{"compound": "Pd5Pt", "space_group": "No. 123", "method": "WC", "density of states within about 0.2 eV of the Fermi energy [states/eV per atom]": 2.071}
{"compound": "Zn5GaSn", "space_group": "P4/mmm", "method": "OFR2", "formation energy per atom [eV per atom]": 0.16}
{"compound": "MgSSe5Zn5", "space_group": "No. 6", "method": "LDA", "remark": "doubtful: it includes the strain energy of another functional's geometry", "formation energy per atom [eV per atom]": -0.78}
{"compound": "Cl2Sn", "space_group": "No. 12", "system": "biaxially strained by -1.2% in the (100) plane", "method": "rVV10", "strain energy per atom [meV atom⁻¹]": 0.611, "mean biaxial stress (tension positive) [GPa]": -0.297}
{"compound": "AlB2-type B2Mn", "lab value": "formation enthalpy -94.1 kJ/mol (hexagonal, 298.15 K)", "method": "vdW-DF", "remark": "doubtful: it includes the strain energy of another functional's geometry", "formation energy per atom [eV per atom]": -0.29}
{"compound": "NaS2Sc", "space_group": "No. 164", "method": "PBEsol", "calculated smallest direct gap [eV]": 2.314}
{"compound": "MoW5", "space_group": "No. 123", "system": "lattice parameters set to Nb5Mo values", "method": "r²SCAN", "ρ(300 K) [uOhm cm]": 9.1}
{"compound": "Y4Co4Si3Ge", "space_group": "I4mm", "method": "r²SCAN", "mean atomic volume [Å^3/atom]": 17.6}
{"compound": "BaAu2PbTe4", "space_group": "I222", "method": "HSE06", "formation energy per atom [eV per atom]": -0.58}
{"compound": "ordered AlP0.8Sb0.2", "space_group": "No. 82", "method": "r²SCAN", "orientationally averaged effective hole mass (harmonic average) [m₀]": 0.353}
{"compound": "Ru", "space_group": "No. 166", "lab value": "Ru (P63/mmc): volume 13.57 Å³/atom (diffraction)", "method": "PET-OMat-S (machine-learned potential)", "mean atomic volume [Å^3/atom]": 13.8}
{"compound": "LaScSe2", "space_group": "R-3m", "method": "PBEsol", "density of states within about 0.2 eV of the Fermi energy [states/eV per atom]": 0.574, "⟨vF⟩ [10⁵ m/s]": 5.559, "directionally averaged bare plasma frequency [eV]": 5.081, "Drude ħω_p (ab-plane component) [eV]": 4.898, "c-axis Drude plasma frequency [eV]": 5.429, "bulk resistivity × MFP, directional mean [10⁻¹⁶ Ω m²]": 13.24}